formula	space group	system	functional	mean atomic volume [Å³ per atom]	observed
C₄H₈N₂S₂	No. 15	-	r²SCAN+D4	9.4	volume 9.57 Å³/atom (273 K, diffraction)
LuSc(BO₃)₂	No. 167	-	PBE	10.9	-
AgBaTeF	No. 129	-	PBE	25.5	-
Nb₄MoC₅	No. 87	-	PBE	11.1	-
CsLiSO₄	No. 216	-	HSE06	17.2	CsLiSO4 (Pnma): volume 16.25 Å³/atom (diffraction)
Cs3Sn2Br7	I4/mmm	-	r²SCAN+rVV10	40.5	-
Na₃I₆Br	No. 12	NM calculation	r²SCAN+rVV10	36.7	-
SrCaFeNbO6	F-43m	-	r²SCAN+U	12.4	-
NbS₂IBr	No. 2	-	r²SCAN+rVV10	26.6	-
Mg₃BN₃	No. 167	-	r²SCAN	10.3	Mg3BN3 (P63/mmc): volume 12.46 Å³/atom (diffraction)
K₂CrF₆	No. 139	-	r²SCAN+rVV10	14.4	-
InTaO₃	No. 221	-	r²SCAN+rVV10	13.1	-
Li3Mn2Fe3O8	Pc	-	r²SCAN	11.4	-
Rb₂GeO₃	No. 15	-	r²SCAN+U	16.9	Rb2GeO3 (P21/c): volume 19.72 Å³/atom (diffraction)
NbRh3B	Pm-3m	-	r²SCAN	13.5	-
La₆Co₅TeO₁₈	No. 14	-	r²SCAN+U	12.2	-